According to HSE06@PBE, a sheet of YInSe2Cl2 has a calculated direct gap E_g,dir of 3.379 eV.
According to DFT (PBE), Sc₂InGaO₆ [R3] ((0001)-plane biaxial strain: +1.5%) has an atomic volume of 12.0 Å3/atom.
According to RPBE, a two-dimensional (2D) nanosheet of MoSeTe has a calculated energy band gap of 0.00 eV.
At the PET-OMAD-S (machine-learned potential) level, La2Sc2InGa2N7 [Imm2] (remark: without LO-TO splitting) shows a highest phonon wavenumber at q = 0 (without LO–TO splitting) of 615 cm⁻¹.
According to SCAN, PtCoAl₂ [P4/mmm] (remark: doubtful: it includes the strain energy of another functional's geometry) has a formation enthalpy of -0.97 eV/atom.
According to DFT (PBEsol), HfZrW₂O₈ [C222] (remark: doubtful) has a density of states within about 0.4 eV of the Fermi energy of 0.402 states/eV per atom.
At the PET-OMat-S (machine-learned potential) level, CuPt-ordered In₀.₅Ga₀.₅Sb ((0001)-plane biaxial strain: +2.4%) shows an atomic volume of 34.5 Å3/atom.
According to HSEsol, MgAl₂SnO₆ [R32] has a calculated direct gap E_g,dir of 3.220 eV.
According to GFN1-xTB (tight binding), CaF2-type CoSi₂ (uniaxial strain ∥ [111]: +2%) (remark: without LO-TO splitting) has a highest phonon wavenumber at q = 0 (without LO–TO splitting) of 333 cm⁻¹.
According to PET-OMAD-S (machine-learned potential), MgPbBi₂ [P4/mmm] ((001)-plane biaxial strain: -1.2%) has a total energy per atom referenced to zero strain of 0.938 meV atom⁻¹ and a half-trace of the in-plane stress tensor (compression negative) of -0.435 GPa.
At the PW91 level, Al₄Ga₃P₅As₂ [R3m] shows an effective mass of electrons of 0.39 m₀.
According to DFT (PBE), CsLaNb2O7 [P4/mmm] (+2% uniaxial strain along [100]) has an atomic volume of 16.3 Å3/atom. Experimentally, unstrained CsLaNb2O7 (P4/mmm) has a volume of 15.49 Å³/atom (296 K, diffraction).